DFT results

| Formula | Symmetry | System | Method | Remark | Result | experimental value |
|---|---|---|---|---|---|---|
| B2 NiMn | Pm-3m | - | DFT-PBE | - | cell volume per atom 12 Å^3/atom | volume = 13.23 Å³/atom (diffraction) |
| In$_3$GaN$_3$As | #156 | applied [0001]–[11$\bar{2}$0] shear of +1.5% | PET-OMAD-S (machine-learned potential) | without LO-TO splitting | maximum zone-center phonon frequency (no LO-TO splitting) 552 cm-1 | - |
| GaAlAsBi | #24 | -2% equibiaxial strain in (001) | DFT (LDA) | - | calculated minimum direct band gap 0.188 eV | - |
| mercury titanate | #167 | [1$\bar{1}$00] axis strained by +2%, remaining dimensions unchanged | DFT-PBE | - | electron effective mass 0.43 mₑ | - |